Computed values

When tetragonal CuRu₂NbHf₂ (space group #99) is calculated with PET-OMat-S (machine-learned potential), the lowest zone-center optical phonon frequency (negative if imaginary) is 72.19 cm-1. When tetragonal Pt₂Si (-2% axial strain in the [001] direction) is calculated with DFT-PBEsol, the lowest zone-center optical phonon frequency (negative if imaginary) is 148.8 cm-1, the ρph(300 K) in the ab plane is 4.944 μΩ·cm, the phonon-limited resistivity along the c axis at room temperature is 3.952 μΩ·cm, the electron-phonon coupling strength λ is 0.289 and the electronic MFP λe (T = 300 K) is 35.78 nm. Experimentally, Pt2Si (I4/mmm) has a resistivity of 35.2 μΩ cm (film, 295 K, four-point probe). When triclinic LiS₈ (space group #2) (pressure: 4.5 GPa) is calculated with HSE06+D3(BJ), the lowest zone-center optical phonon frequency (negative if imaginary) is -55.92 cm-1. When trigonal PtLiCsF₆ (space group #149) is calculated with DFT-PBEsol, the lowest zone-center optical phonon frequency (negative if imaginary) is 45.84 cm-1, the one-third of the trace of the high-frequency dielectric tensor is 2.271, the orientationally averaged refractive index in the long-wavelength limit is 1.507 and the refractive index difference ne − no is -0.014. When tetragonal AgBaPO₄ (space group #82) is calculated with DFT-r2SCAN, the lowest zone-center optical phonon frequency (negative if imaginary) is -50.18 cm-1, the one-third of the trace of the high-frequency dielectric tensor is 2.709, the orientationally averaged refractive index in the long-wavelength limit is 1.646 and the refractive index difference ne − no is -0.029. We ran r2SCAN+rVV10 on Ti2Mo2Se5Te3 (space group P3m1) and found that its lowest zone-center optical phonon frequency (negative if imaginary) is 13.71 cm-1. We ran DFT-PBEsol on rhombohedral Pb₂Ge₂SeTe₃ (space group #166) and found that its lowest zone-center optical phonon frequency (negative if imaginary) is -52.08 cm-1. When HfTaV (space group Imma) is calculated with DFT-PBEsol, the lowest zone-center optical phonon frequency (negative if imaginary) is -88.60 cm-1. When trigonal SnRu₃Ti₂ (space group #164) is calculated with DFT-PBEsol, the lowest zone-center optical phonon frequency (negative if imaginary) is 168.8 cm-1. When ZrAu2 (space group I4/mmm) is calculated with MACE-MPA-0 (machine-learned potential), the lowest zone-center optical phonon frequency (negative if imaginary) is 90.12 cm-1. When tetragonal Zn₂CuPd (space group #123) is calculated with DFT-r2SCAN, the lowest zone-center optical phonon frequency (negative if imaginary) is 117.0 cm-1. We ran HISS on LiSrZnF6 (space group P312) and found that its lowest zone-center optical phonon frequency (negative if imaginary) is -1426 cm-1. We ran PET-OMat-S (machine-learned potential) on Ni7Al (space group I4/mmm) (+1.5% biaxial strain in the (100) plane) and found that its lowest zone-center optical phonon frequency (negative if imaginary) is 136.8 cm-1. When tetragonal Cd₄MgO₅ (space group #87) (+2% biaxial strain in (100), no Poisson relaxation) is calculated with DFT-HSE06, the lowest zone-center optical phonon frequency (negative if imaginary) is -98.46 cm-1. When rhombohedral B₅PAsSb₃ (space group #160) ((101̄0)-plane biaxial strain: -1.5%) is calculated with CHGNet 0.3.0 (machine-learned potential), the lowest zone-center optical phonon frequency (negative if imaginary) is 44.38 cm-1. We ran PET-OMat-S+D3(BJ) (machine-learned potential) on rhombohedral InSe (pressure: 1.5 GPa) and found that its lowest zone-center optical phonon frequency (negative if imaginary) is 31.55 cm-1. When Au3Rh (space group Pm-3m) is calculated with DFT-r2SCAN, the lowest zone-center optical phonon frequency (negative if imaginary) is 92.46 cm-1. We ran DFT-r2SCAN on Bi2O2Se (space group I4/mmm) (+2% biaxial strain in the (100) plane) and found that its lowest zone-center optical phonon frequency (negative if imaginary) is -46.39 cm-1. We ran PET-OMAD-S+D3(BJ) (machine-learned potential) on monoclinic N₃SO₂F (space group #9) and found that its lowest zone-center optical phonon frequency (negative if imaginary) is 27.27 cm-1. When MgRh2NiC (space group P4/mmm) (-2.4% biaxial strain in the (110) plane, other dimensions held) is calculated with DFT-HSE06, the lowest zone-center optical phonon frequency (negative if imaginary) is 119.8 cm-1. We ran DFT-r2SCAN on orthorhombic SnGe₂N₄ (space group #74) ((010)-plane biaxial strain: +1%) and found that its lowest zone-center optical phonon frequency (negative if imaginary) is 106.8 cm-1, its average lattice thermal conductivity at room temperature is 23.08 W m⁻¹ K⁻¹ and its isotropic average of the lattice thermal conductivity tensor at room temperature in the absence of isotopic disorder is 23.96 W m⁻¹ K⁻¹. We ran DFT-r2SCAN on trigonal Zn₃CdSe₃Te (space group #156) and found that its lowest zone-center optical phonon frequency (negative if imaginary) is 33.39 cm-1, its average lattice thermal conductivity at room temperature is 6.759 W m⁻¹ K⁻¹, its phonon thermal conductivity perpendicular to the c-axis at room temperature is 7.413 W m⁻¹ K⁻¹ and its isotropic average of the lattice thermal conductivity tensor at room temperature in the absence of isotopic disorder is 6.981 W m⁻¹ K⁻¹. We ran rVV10 on solid hydrogen peroxide (HO) (pressure: 6 GPa) and found that its lowest zone-center optical phonon frequency (negative if imaginary) is 126.6 cm-1. We ran DFT-r2SCAN on Mn4CP (space group I422) (on the lattice of Mn4BC) and found that its lowest zone-center optical phonon frequency (negative if imaginary) is -52.94 cm-1. We ran DFT-r2SCAN on monoclinic AuNaRb₃ICl₂ (space group #6) (+0.75% shear deformation between [100] and [010]) and found that its lowest zone-center optical phonon frequency (negative if imaginary) is 28.57 cm-1. When Li3Tl (space group Fm-3m) (at 3 GPa) is calculated with BEEF-vdW, the lowest zone-center optical phonon frequency (negative if imaginary) is 224.2 cm-1. When rhombohedral Mg₂SeTe (space group #166) (+1% axial strain in the [11̄00] direction) is calculated with DFT-r2SCAN, the lowest zone-center optical phonon frequency (negative if imaginary) is 73.86 cm-1, the average lattice thermal conductivity at room temperature is 2.264 W m⁻¹ K⁻¹, the phonon thermal conductivity perpendicular to the c-axis at room temperature is 2.156 W m⁻¹ K⁻¹, the κph ∥ c at room temperature is 2.479 W m⁻¹ K⁻¹ and the isotropic average of the lattice thermal conductivity tensor at room temperature in the absence of isotopic disorder is 2.288 W m⁻¹ K⁻¹. We ran PET-MAD-S 1.6 (machine-learned potential) on orthorhombic Pb₂SeTe (space group #25) (+0.8% axial strain in the [010] direction) and found that its lowest zone-center optical phonon frequency (negative if imaginary) is -49.65 cm-1. When Mg2C (space group Fm-3m) is calculated with PBEsol+SOC, the lowest zone-center optical phonon frequency (negative if imaginary) is 374.1 cm-1. When orthorhombic La₂GeSi (space group #26) is calculated with MACE-MPA-0 (machine-learned potential), the lowest zone-center optical phonon frequency (negative if imaginary) is 71.45 cm-1. We ran DFT-PBEsol on monoclinic Li₃AsSe₃S (space group #8) (cell parameters taken from Li₃SbSe₃S) and found that its lowest zone-center optical phonon frequency (negative if imaginary) is 53.65 cm-1. When hexagonal Co₂CuAgO₄ (space group #187) (cell parameters taken from AgCuFe₂O₄) is calculated with DFT-r2SCAN (remark: doubtful: it relaxed to a cell whose proportions differ from the given one's by over 8%), the lowest zone-center optical phonon frequency (negative if imaginary) is 59.66 cm-1.